Computed values

| Compound | Symmetry | Case | Functional | Remark | Result | lab value |
|---|---|---|---|---|---|---|
| Co7Al | Fm-3m | +0.8% biaxial strain in the (001) plane | r2SCAN meta-GGA | - | average volume per atom 11.1 Å^3/atom | - |
| Ni3AgCu2Au2 | R3m | - | MACE-MPA-0 (machine-learned potential) | - | average volume per atom 13.9 Å^3/atom | - |
| BeCu2SiS4 | Ama2 | - | r2SCAN meta-GGA | - | E_f -0.72 eV/atom | - |
| Nb (niobium) | - | -1.6% biaxial strain in the (110) plane | ADP (force field) | - | average volume per atom 17.5 Å^3/atom | unstrained Nb (Im-3m): volume = 18.07 Å³/atom (diffraction) |
| ScCr4C4 | I4/m | - | WC | - | DOS within ~0.2 eV of EF 0.782 states/eV per atom | - |
| AgBr3 | R-3m | - | GW (G0W0@HSE06) | - | calculated minimum direct band gap 2.033 eV | - |
| C14H8O2 | P21/c | at 0.5 GPa | rVV10 | doubtful | reciprocal of the direction-averaged inverse hole effective mass 5.155 m_e | - |
| RhCo6Pt | P-6m2 | - | r2SCAN meta-GGA | - | C13 148.6 GPa; C33 417.2 GPa; C44 85.08 GPa; max. atomic spin moment ms 2.022 Bohr magnetons; Poisson's ratio (Hill) 0.334; aggregate compressional wave velocity VP 5.478 km/s | - |
| CuIn2Bi | R3m | -1.2% biaxial strain in the (0001) plane | SevenNet-0 (machine-learned potential) | - | average volume per atom 25.1 Å^3/atom | - |
| γ''-NbNi3 | I4/mmm | - | DFT (PBEsol) | - | DOS within ~0.2 eV of EF 0.415 states/eV per atom; mean carrier speed at the Fermi energy 4.047 10⁵ m/s | - |
| Hf5Au3 | P4/mmm | - | r2SCAN meta-GGA | - | average volume per atom 19.9 Å^3/atom | - |
| CaCuBi | P4/nmm | - | LAK | doubtful: it includes the strain energy of another functional's geometry | E_f -0.40 eV/atom | - |